Simulation summary

compound; space group; system; functional; remark; result; measured
BaAs2; P6/mmm, No. 191; -; DFT (PBEsol); -; "theoretical density 5.752 g/cm³; average distance from each atom to its closest neighbor 2.925 Å; unit-cell edge length a 4.574 Å; cell parameter along the c axis 4.576 Å; average As-site bond length (3 nearest neighbors) 2.641 Å"; -
Pb2SeS; P4/mmm; +2.4% uniaxial strain along [001], other dimensions held; DFT (PBE); -; "average distance from each atom to its closest neighbor 3.060 Å; minimum first-shell distance around S 3.060 Å; first-shell S bond distance (max.) 3.130 Å"; -
ordered In0.8Al0.2As; R3m, No. 160; -; DFT (PBEsol); -; average volume per atom 27.1 Å³/atom; -
Sr3ZrTi2O9; P-3m1, No. 164; strained +1.5% in shear between [11-20] and [0001]; WC; -; conduction-band effective mass 0.56 mₑ; -
Sb2S3; Pnma; -0.75% uniaxial strain along [010]; PBE+D3(BJ); -; "first-shell S bond distance (max.) 2.667 Å; mean transverse strain ε_trans 0.257 %"; -
ordered In0.5Ga0.25Al0.25N; P3m1, No. 156; under 12 GPa; GFN1-xTB (tight binding); -; average volume per atom 13.4 Å³/atom; -
Sn4S7Se; Cm; +3% biaxial strain in the (100) plane, other dimensions held; PBE+D3(BJ); -; "average distance from each atom to its closest neighbor 2.622 Å; minimum first-shell distance around Se 2.726 Å; first-shell Se bond distance (max.) 2.736 Å"; -
Rb3NbO8; I-42m, No. 121; -; DFT (PBE); -; conduction-band effective mass 2.26 mₑ; -
SbBN2; Pmmn, No. 59; -; r2SCAN+rVV10; -; near-Fermi-level density of states (DOS, window half-width ≈ 0.2 eV) 0.220 states/eV per atom; -
CaMnO3; Pnma; -; revPBE; not the ground state; calculated bandgap 0.48 eV; optical gap 1.55 eV (at room temperature, from the onset of optical conductivity)
BaVI6O18; P1, No. 1; -; DFT (r2SCAN); -; net magnetic moment μ 0.04 μB per atom; -
Er2Co12P7; P-6, No. 174; -; DFT (PBE); -; "unit-cell edge length a 8.986 Å; cell parameter along the c axis 3.570 Å"; -
TaMoSe4; -; two-dimensional crystal, in-plane ε_xx = ε_yy = -1.2%; DFT (PBEsol); -; E_vac − E_F 5.43 eV; -
W2Mo2S5Se3; Pm; +2.4% uniaxial strain along [100]; PBE+D3(BJ); -; average volume per atom 18.6 Å³/atom; -
hexagonal Na3Sb; -; -; hybrid DFT (HSE06); -; calculated smallest direct gap 1.055 eV; band gap 1.1 eV (hexagonal, n-type photocathode)
HfSi2O6; C2, No. 5; -; DFT (PBE); -; average volume per atom 15.9 Å³/atom; -